{"compound": "B3 N2 P1", "space_group": "P-6m2", "method": "rev-vdW-DF2", "atomic volume [A^3/atom]": 11}
{"compound": "CuPt7", "space_group": "Fm-3m", "method": "AM05", "atomic volume [A^3/atom]": 14, "measured": "volume 14.77 Å³/atom (diffraction)"}
{"compound": "CoZnTe2", "space_group": "R3m", "system": "-1.5% uniaxial strain along [1-100]", "method": "MACE-MPA-0 (machine-learned potential)", "atomic volume [A^3/atom]": 26}
{"compound": "Mo1 S2 Se2 Sn1", "space_group": "P3m1", "method": "PBE+D3(BJ)", "atomic volume [A^3/atom]": 21}
{"compound": "Ga2 In1 N4 Sc1", "space_group": "P3m1", "method": "CHGNet 0.3.0 (machine-learned potential)", "atomic volume [A^3/atom]": 13}
{"compound": "Mg1 O4 Zn3", "space_group": "P3m1", "system": "+1.6% (0001) biaxial strain", "method": "PBEsol+D3", "atomic volume [A^3/atom]": 12}
{"compound": "Li2 Nb1 O6 Ta1", "space_group": "R3", "method": "PET-MAD-S 1.6 (machine-learned potential)", "atomic volume [A^3/atom]": 10}
{"compound": "beta-Ti3Au", "method": "EAM (force field)", "atomic volume [A^3/atom]": 18, "measured": "volume 16.54 Å³/atom (diffraction)"}
{"compound": "SiS2-type BeCl2", "method": "PBE+D3(BJ)", "atomic volume [A^3/atom]": 22, "measured": "volume 22.58 Å³/atom (diffraction)"}
{"compound": "Ba1 Ca1 O6 Zr2", "space_group": "P4/mmm", "method": "PBE", "atomic volume [A^3/atom]": 15}
{"compound": "Al1 Ga2 In1 Se6", "space_group": "R3", "method": "revPBE+D3(BJ)", "atomic volume [A^3/atom]": 22}
{"compound": "TaNbS5", "space_group": "I4mm", "method": "SevenNet-l3i5 (machine-learned potential)", "remark": "doubtful: it relaxed to a cell whose proportions differ from the given one's by over 8%", "atomic volume [A^3/atom]": 35}
{"compound": "Cr1 Mo2 N4 Ta1", "space_group": "P3m1", "system": "P = 6 GPa", "method": "PBEsol", "remark": "doubtful", "atomic volume [A^3/atom]": 9}
{"compound": "2H-AlN", "method": "PBEsol+D3", "atomic volume [A^3/atom]": 10, "measured": "volume 10.43 Å³/atom (diffraction)"}
{"compound": "ScSbSe2Te", "space_group": "R3m", "method": "LDA", "atomic volume [A^3/atom]": 25}
{"compound": "Al3 S1 Se2", "space_group": "Cm", "method": "PET-OMAD-S+D3(BJ) (machine-learned potential)", "atomic volume [A^3/atom]": 22}
{"compound": "W4Se7S", "space_group": "Cm", "system": "-1% biaxial strain in the (001) plane", "method": "PBE+D3(BJ)", "atomic volume [A^3/atom]": 19}
{"compound": "GeSiP2", "space_group": "R3m", "method": "rev-vdW-DF2", "atomic volume [A^3/atom]": 23}
{"compound": "FeSi-type RuSi", "space_group": "P2_13", "method": "PBEsol", "atomic volume [A^3/atom]": 13}
{"compound": "Fe1 Ni1 O2", "space_group": "C2/m", "system": "-0.5% uniaxial deformation along [010]", "method": "RPBE", "atomic volume [A^3/atom]": 10}
{"compound": "SbGaP2", "space_group": "P3m1", "system": "at 6 GPa", "method": "vdW-DF2", "atomic volume [A^3/atom]": 26}
{"compound": "SiGe5N8", "space_group": "Pm", "method": "PET-MAD-S 1.6 (machine-learned potential)", "atomic volume [A^3/atom]": 12}
{"compound": "Ca1 O8 Pt6 Sr1", "space_group": "Pm-3", "method": "PBEsol", "atomic volume [A^3/atom]": 12}
{"compound": "Hg4 S5 Sn2 Te1", "space_group": "P3m1", "system": "P = 1 GPa", "method": "MACE-MPA-0 (machine-learned potential)", "atomic volume [A^3/atom]": 23}